Computed values

We ran r²SCAN+rVV10 on xenotime-type ScAsO$_{4}$ and found that its magnetic moment is 0.00 Bohr magnetons per atom. We ran r2SCAN on SrNb$_{15}$C$_{8}$ (space group Cm) and found that its calculated bandgap is 0.00 eV. When the (10$\bar{1}$0) facet of Cr$_{2}$GaC (space group P6$_{3}$/mmc) is calculated with r2SCAN, the vacuum work function is 4.50 eV. When Hf15Ti16FeAl16 (space group P-3m1) (no spin) is calculated with r2SCAN, the theoretical density is 7.63 g/cm^3, the cohesive energy is 5.15 eV/atom and the D(E$_{F}$) is 0.851 per eV per atom. When Ti$_{4}$As$_{2}$O$_{11}$ (space group C2/c) is calculated with HSE06, the calculated direct gap E$_{g}$^dir is 3.50 eV. When the (103) facet of Ce$_{3}$Bi$_{2}$S (space group Immm) is calculated with r2SCAN, the vacuum work function is 3.19 eV. We ran LDA on BaAuSn$_{3}$ (space group I4mm) and found that its formation energy from the elements is -0.59 eV/atom. We ran r2SCAN on Cd3V2O8 (space group Cmce) and found that its modulus of rigidity is 37 GPa and its Young's modulus E is 100 GPa. We ran r2SCAN on LaNi4Cu (space group P-6m2) and found that its largest atomic magnetic moment is 0.34 μ_B, its magnetization is 0.14 T, its Fermi-level spin polarization magnitude is 55 % and its magnetic energy difference ΔE = E$_{other}$ − E$_{FM}$ (lowest-energy other order) is 13 meV per magnetic atom. When the (100) facet of TiNb$_{5}$C$_{4}$ (space group C2/m) is calculated with r2SCAN, the vacuum work function is 4.21 eV. We ran r2SCAN on moganite (SiO$_{2}$) (remark: without LO-TO splitting) and found that its maximum zone-center phonon frequency (no LO-TO splitting) is 1198 cm-1. As measured, SiO2 (rutile (stishovite), P42/mnm) has a highest zone-centre phonon of 967 cm⁻¹ (Raman scattering). We ran RPBE on the (021) facet of HfGe$_{2}$ (space group Cmcm) and found that its energy of hydrogen adsorption with the revised Perdew–Burke–Ernzerhof (RPBE) functional is 0.06 eV, its energy of chlorine adsorption with the revised Perdew–Burke–Ernzerhof (RPBE) functional is -1.27 eV and its RPBE adsorption energy of H relative to that of Cl is 1.33 eV.